Computed values

- Mo2OF4 (Cc): r²SCAN+U maximum local moment m_max 1.69 μB, magnetisation μ0M 0.00 T, min(E_non-FM) − EFM -23 meV per magnetic atom
- Cs2Ag4CdFe6F26 (R-3m): DFT (r2SCAN) (remark: the magnetic order is undecided) maximum local moment m_max 3.94 μB, magnetisation μ0M 0.00 T, min(E_non-FM) − EFM -76 meV per magnetic atom
- Na3FeMo2O9 (R3m): r²SCAN+U maximum local moment m_max 3.82 μB, magnetisation μ0M 0.00 T, min(E_non-FM) − EFM -214 meV per magnetic atom
- Ti7CrC8 (Fm-3m): DFT (r2SCAN) maximum local moment m_max 1.69 μB, magnetisation μ0M 0.00 T, magnitude of the spin polarisation P at the Fermi energy 0.00 %, min(E_non-FM) − EFM -45 meV per magnetic atom
- Zn3Fe2In4Te12 (I-42m): r²SCAN+rVV10 maximum local moment m_max 3.43 μB, magnetisation μ0M 0.00 T, min(E_non-FM) − EFM -398 meV per magnetic atom
- ScCr3As3 (P3m1): r²SCAN+rVV10 maximum local moment m_max 3.03 μB, magnetisation μ0M 0.03 T, magnitude of the spin polarisation P at the Fermi energy 3 %
- NiZrSe5 (Pmn21): r²SCAN+rVV10 maximum local moment m_max 1.19 μB, magnetisation μ0M 0.00 T, magnitude of the spin polarisation P at the Fermi energy 0.00 %, min(E_non-FM) − EFM -130 meV per magnetic atom
- Fe2SBr2 (Cmcm): r²SCAN+rVV10 maximum local moment m_max 3.18 μB, magnetisation μ0M 0.00 T, min(E_non-FM) − EFM -179 meV per magnetic atom
- CuNbO4 (C2/m): DFT (r2SCAN) maximum local moment m_max 0.96 μB, magnetisation μ0M 0.00 T, min(E_non-FM) − EFM -104 meV per magnetic atom
- GeRu2O5 (P-1): DFT (r2SCAN) (remark: the magnetic order is undecided) maximum local moment m_max 0.74 μB, magnetisation μ0M 0.26 T, magnitude of the spin polarisation P at the Fermi energy 100 %, min(E_non-FM) − EFM 1 meV per magnetic atom
- Sc2VN3 (P63/mmc): DFT (r2SCAN) maximum local moment m_max 0.52 μB, magnetisation μ0M 0.00 T, min(E_non-FM) − EFM -6.2 meV per magnetic atom
- ScMn4C3 (P4/mmm): DFT (r2SCAN) maximum local moment m_max 1.86 μB, magnetisation μ0M 1.08 T, magnitude of the spin polarisation P at the Fermi energy 21 %, min(E_non-FM) − EFM 10 meV per magnetic atom
- ZnMn2SiS5 (C2221): r²SCAN+rVV10 maximum local moment m_max 4.16 μB, magnetisation μ0M 0.00 T, min(E_non-FM) − EFM -91 meV per magnetic atom
- LiFe(SO4)F (P21/c): r²SCAN+U maximum local moment m_max 3.31 μB, magnetisation μ0M 0.00 T, min(E_non-FM) − EFM -2 meV per magnetic atom
- MnGeO2(BO3) (P-1): r²SCAN+U (remark: the magnetic order is undecided) maximum local moment m_max 3.42 μB, magnetisation μ0M 0.64 T, min(E_non-FM) − EFM 0.0 meV per magnetic atom
- V3PdSb3 (P3112): r²SCAN+rVV10 maximum local moment m_max 2.21 μB, magnetisation μ0M 0.01 T, magnitude of the spin polarisation P at the Fermi energy 5 %, min(E_non-FM) − EFM -166.2 meV per magnetic atom
- Ni14O13F2 (R-3m): r²SCAN+U+rVV10 maximum local moment m_max 1.69 μB, magnetisation μ0M 0.00 T, min(E_non-FM) − EFM -104 meV per magnetic atom
- NiAl2GeO6 (R3): r²SCAN+U (remark: the magnetic order is undecided) maximum local moment m_max 1.68 μB, magnetisation μ0M 0.26 T, min(E_non-FM) − EFM 0.0 meV per magnetic atom
- FeHfNS2 (P3m1): r²SCAN+rVV10 maximum local moment m_max 3.58 μB, magnetisation μ0M 0.00 T, magnitude of the spin polarisation P at the Fermi energy 98 %, min(E_non-FM) − EFM -321 meV per magnetic atom
- full-Heusler Co2FeSi: DFT (r2SCAN) maximum local moment m_max 3.10 μB, magnetisation μ0M 1.59 T, magnitude of the spin polarisation P at the Fermi energy 70 % [expt.: ordered moment 2.6 μB (L2_1 full Heusler, for Fe, 300 K, XMCD at L2), saturation magnetisation 1.508 T (L21)]
- Mn5Ga3 (P4/mmm): DFT (r2SCAN) maximum local moment m_max 3.86 μB, magnetisation μ0M 0.00 T, magnitude of the spin polarisation P at the Fermi energy 0.00 %, min(E_non-FM) − EFM -88.9 meV per magnetic atom
- Mn3Be (Fm-3m): DFT (r2SCAN) maximum local moment m_max 3.61 μB, magnetisation μ0M 0.87 T, magnitude of the spin polarisation P at the Fermi energy 2 %
- CoVWN4 (P3m1): DFT (r2SCAN) (remark: the magnetic order is undecided) maximum local moment m_max 2.39 μB, magnetisation μ0M 0.03 T, magnitude of the spin polarisation P at the Fermi energy 6 %
- Ga2TiO2 (P21212): DFT (r2SCAN) (remark: the magnetic order is undecided) maximum local moment m_max 0.37 μB, magnetisation μ0M 0.05 T, magnitude of the spin polarisation P at the Fermi energy 57 %, min(E_non-FM) − EFM 2 meV per magnetic atom